When orthorhombic InSbS$_{3}$ (Pmn2$_{1}$) (same cell size and shape as BiSbS$_{3}$) is calculated with rVV10 (remark: doubtful: a control may not isolate what it is meant to, or may not be quite as described; without LO-TO splitting), the top optical phonon is 325 cm⁻¹.

When monoclinic ScAlN$_{2}$ (Cm) (same cell size and shape as ScGaN$_{2}$) is calculated with HISS (remark: without LO-TO splitting), the top optical phonon is 745 cm⁻¹.

When cubic YZrLi$_{2}$ (Fm$\bar{3}$m) is calculated with SevenNet-l3i5 (machine-learned potential) (remark: without LO-TO splitting), the top optical phonon is 339 cm⁻¹.

When tetragonal PdNiGe (P4/nmm) ((110)-plane biaxial strain: +1.5%, cell clamped out of plane) is calculated with PET-OMAD-S (machine-learned potential) (remark: without LO-TO splitting), the top optical phonon is 281 cm⁻¹.

We ran PBEsol on Sc2Zr2CoNiZn2 (I4mm) (remark: without LO-TO splitting) and found that its top optical phonon is 255 cm⁻¹.

We ran PET-MAD-S 1.6+D3(BJ) (machine-learned potential) on HgAlSBr (P3m1) (remark: without LO-TO splitting) and found that its top optical phonon is 522 cm⁻¹.

When Ga7PSb6 (I-4m2) is calculated with MACE-MPA-0 (machine-learned potential) (remark: without LO-TO splitting), the top optical phonon is 300 cm⁻¹.

When Rb3K3TeS2Se3 (R3) (+1.5% uniaxial strain along [1-100], other dimensions held) is calculated with PBEsol (remark: without LO-TO splitting), the top optical phonon is 356 cm⁻¹.

When tetragonal BaAg$_{2}$Ge$_{2}$ (I4/mmm) is calculated with rev-vdW-DF2 (remark: without LO-TO splitting), the top optical phonon is 178 cm⁻¹.

When tetragonal CaCoRuGe$_{2}$ (I$\bar{4}$m2) is calculated with HISS (remark: without LO-TO splitting), the top optical phonon is 329 cm⁻¹.

When trigonal In$_{2}$Ga$_{2}$N$_{3}$As (P3m1) is calculated with HSE06 (remark: without LO-TO splitting), the top optical phonon is 642 cm⁻¹.

When RuPdP (F-43m) is calculated with r2SCAN (remark: without LO-TO splitting), the top optical phonon is 320 cm⁻¹.

When trigonal CaInVF$_{6}$ (P312) (-0.75% uniaxial deformation along [0001]) is calculated with HSE06 (remark: without LO-TO splitting), the top optical phonon is 504 cm⁻¹.

When InGa4As2Sb3 (R3m) (+1.5% uniaxial strain along [0001], other dimensions held) is calculated with r2SCAN (remark: without LO-TO splitting), the top optical phonon is 248 cm⁻¹.

We ran r2SCAN on orthorhombic PdAgO$_{2}$ (Pmmm) ((001)-plane biaxial strain: +2%, cell clamped out of plane) (remark: without LO-TO splitting) and found that its top optical phonon is 526 cm⁻¹.

When trigonal Ge$_{5}$SnS$_{5}$Te (P3m1) is calculated with r2SCAN+rVV10 (remark: doubtful: it relaxed to a cell whose proportions differ from the given one's by over 8%; without LO-TO splitting), the top optical phonon is 344 cm⁻¹.

We ran r2SCAN on L12 Pt3Ag (Pm-3m) (remark: without LO-TO splitting) and found that its top optical phonon is 198 cm⁻¹.

When LaYCuZn (F-43m) is calculated with PBEsol+SOC (remark: without LO-TO splitting), the top optical phonon is 136 cm⁻¹.

We ran r2SCAN on orthorhombic CaZr$_{2}$SeO$_{8}$ (Cmmm) (remark: without LO-TO splitting) and found that its top optical phonon is 789 cm⁻¹.

We ran PBEsol on tetragonal Mg$_{3}$AgCu$_{2}$ (P4/mmm) (remark: without LO-TO splitting) and found that its top optical phonon is 283 cm⁻¹.

When monoclinic Mg$_{2}$Pb$_{2}$Se$_{3}$Te (Cm) is calculated with PBEsol (remark: without LO-TO splitting), the top optical phonon is 232 cm⁻¹.

We ran r2SCAN+D3(BJ) on 2H-VTe2 (P63/mmc) (remark: without LO-TO splitting) and found that its top optical phonon is 301 cm⁻¹.

We ran PET-OMat-S (machine-learned potential) on cubic Sc$_{3}$FeO (Pm$\bar{3}$m) (remark: without LO-TO splitting) and found that its top optical phonon is 433 cm⁻¹.

We ran vdW-DF-cx on tetragonal NbAu$_{4}$ (I4/m) (remark: without LO-TO splitting) and found that its top optical phonon is 170 cm⁻¹.

We ran HSE06 on Hf2CO (P4/mmm) (remark: without LO-TO splitting) and found that its top optical phonon is 560 cm⁻¹.

When rhombohedral NiCrF$_{6}$ (R$\bar{3}$) is calculated with MACE-MPA-0 (machine-learned potential) (remark: without LO-TO splitting), the top optical phonon is 572 cm⁻¹.

When trigonal Ga$_{3}$P$_{2}$As (P3m1) (biaxial ε$_{∥}$ = -0.75%, (0001) plane) is calculated with PBEsol (remark: without LO-TO splitting), the top optical phonon is 368 cm⁻¹.

When LaLuCu2O4 (P-3m1) is calculated with PBEsol (remark: without LO-TO splitting), the top optical phonon is 721 cm⁻¹.

When NbNi2 (Immm) is calculated with r2SCAN (remark: without LO-TO splitting), the top optical phonon is 239 cm⁻¹.

When γ-Si3N4 (Fd-3m) (+1.5% uniaxial strain along [111]) is calculated with r2SCAN (remark: without LO-TO splitting), the top optical phonon is 966 cm⁻¹. Experiment gives unstrained Si3N4 (P63/m) a highest zone-centre phonon of 1047 cm⁻¹ (Raman).

We ran GFN1-xTB (tight binding) on orthorhombic Ge$_{2}$Sn$_{5}$Si (Cmm2) (remark: doubtful: it relaxed to a cell whose proportions differ from the given one's by over 8%; without LO-TO splitting) and found that its top optical phonon is 376 cm⁻¹.

We ran PET-MAD-S 1.6 (machine-learned potential) on hexagonal diamond elemental silicon (+0.5% uniaxial deformation along [0001]) (remark: without LO-TO splitting) and found that its top optical phonon is 507 cm⁻¹. When unstrained Si (4-layer polytype, P63/mmc) is measured, the highest zone-centre phonon is 516 cm⁻¹ (powder, Raman at room temperature).